Crystal; Space group; Case; Theory; Remark; Result; measured
InS; R3m; -; PBEsol+D3; -; theoretical band gap 0.63 eV; InS (Pnnm): band gap 1.9 eV (single crystal, 300 K, optical measurements)
Na6Li2Ni5O10; Cm; -; DFT-r2SCAN; -; magnetic moment 0.09 μB per atom; -
PbCaTi2O6; P4/mmm; at 1.5 GPa; DFT-PBE; -; volume 12.0 Å³ per atom; -
TaNbO5; P21/m; -4.5% biaxial strain in the (001) plane; DFT-PBEsol; -; "longest distance from O to its first shell of neighbours 2.328 Å; strain normal to the (001) plane 3.841 %"; -
ZrSiC2; R3m; +0.8% uniaxial strain along [0001]; DFT-PBEsol; without LO-TO splitting; highest zone-center phonon 753 cm⁻¹; -
Ni2GaAs; Pmn21; +2% uniaxial strain along [010]; DFT-r2SCAN; -; theoretical band gap 0.00 eV; -
HfWO5; I4mm; -; DFT-PBEsol; -; electron effective mass 0.43 electron masses; -
CdHgZnTe3; Imm2; -1.5% biaxial strain in the (001) plane; PBEsol+U; -; theoretical smallest direct gap 0.207 eV; -
WTi3Si4; Pm; +0.5% uniaxial strain along [100]; DFT-PBEsol; -; volume 14.3 Å³ per atom; -
W2MoS3Se3; -; sheet; DFT-r2SCAN; doubtful; ionization energy 5.55 eV; -
HfFe2SnSb; I4mm; -; DFT-PBE; not the ground state; magnetic moment 0.00 μB per atom; -
diamond (C); -; +1.5% biaxial strain in the (111) plane, other dimensions held; DFT-PBEsol; -; "energy relative to the unstrained cell 9.153 meV/atom; mean in-plane stress, positive in tension 17.96 GPa"; -
calcite-type MnCO3; -; -; DFT-PBE; -; lowest optical phonon at the zone centre (negative if imaginary) 143.8 cm⁻¹; -
ordered NiGe0.5Si0.5; P21/m; +0.8% biaxial strain in the (100) plane; MACE-MPA-0 (machine-learned potential); -; volume 13.0 Å³ per atom; -
cubic VO; -; -; PET-OMAD-S (machine-learned potential); -; volume 8.8 Å³ per atom; volume 8.74 Å³/atom (diffraction)
K2LiSbI6; Fm-3m; -; DFT-HSE06; -; theoretical smallest direct gap 2.757 eV; -
GeAs2S2Te2; R3m; -; rev-vdW-DF2; -; "density 5.409 g/cm³; mean distance to the nearest neighbour 2.699 Å; lattice constant a 3.887 Å; lattice constant c 38.13 Å; mean distance from the As site to its first shell of neighbours 2.726 Å"; -
SrCuOS; Pm; -2% uniaxial strain along [100]; MACE-MPA-0 (machine-learned potential); -; volume 17.9 Å³ per atom; -
KLaAl2Ge2; Pmm2; -; DFT-PBEsol; -; formation energy -0.35 eV per atom; -
Si7C; P3m1; +1.6% uniaxial strain along [11-20], other dimensions held; GFN1-xTB (tight binding); -; "density of states at the Fermi level 0.024 states/eV per atom; energy relative to the unstrained cell 2.010 meV/atom; uniaxial stress, positive in tension 2.321 GPa"; -
CaIn2; P63/mmc; +1.5% biaxial strain in the (10-10) plane; DFT-PBEsol; -; "density of states within about 0.2 eV of the Fermi level 0.172 states/eV per atom; energy relative to the unstrained cell 2.951 meV/atom; mean in-plane stress, positive in tension 1.192 GPa"; -
GeBi4Te7; P-3m1; +3% biaxial strain in the (0001) plane; DFT-r2SCAN; -; hole mass (harmonic mean over directions) 0.082 m_e; -
alpha-Zr; P63/mmc; -; DFT-PBEsol; -; "density 6.737 g/cm³; mean distance to the nearest neighbour 3.153 Å; lattice constant a 3.184 Å; lattice constant c 5.123 Å; mean distance from the Zr site to its 12 nearest neighbours 3.168 Å"; density 6.49 g/cm³ (hcp, 298 K), a = 3.233, c = 5.147 Å (α, hcp, 298 K)
Hf2ZrSnO8; P1; -; PET-OMat-S (machine-learned potential); -; volume 12.0 Å³ per atom; -
tetrataenite (NiFe); -; at 10 GPa; DFT-PBEsol; without LO-TO splitting; highest zone-center phonon 325 cm⁻¹; -
Mn2FeCo; P4mm; +1.5% biaxial strain in the (110) plane; DFT-PBE; -; theoretical band gap 0.00 eV; -
CrVO4; Cmmm; started as P2/m; DFT-HSE06; -; magnetic moment 0.50 μB per atom; -
Sc6InAlN8; Pmmm; +1.5% uniaxial strain along [100], other dimensions held; DFT-PBE; -; "mean distance to the nearest neighbour 2.198 Å; shortest distance from Al to its first shell of neighbours 2.173 Å; longest distance from Al to its first shell of neighbours 2.200 Å"; -
MgZn2O3; I-4m2; +2.4% biaxial strain in the (001) plane; vdW-DF-C09; -; lowest optical phonon at the zone centre (negative if imaginary) 121.2 cm⁻¹; -
Ga3PAs2; P3m1; on the lattice of In3PAs2; DFT-HSE06; -; theoretical band gap 0.00 eV; -
In4AlBN6; P3m1; at 12 GPa; HSE06@PBE; -; theoretical smallest direct gap 1.200 eV; -
RuCoVSi6; P3m1; -; PET-OMat-S (machine-learned potential); -; volume 14.4 Å³ per atom; -